C20H12B2Br2 (P21/c): theory against experiment

Volume. Calculations give 10.68 Å³/atom with r²SCAN+rVV10. Measurements give 11.03 Å³/atom (123 K, diffraction).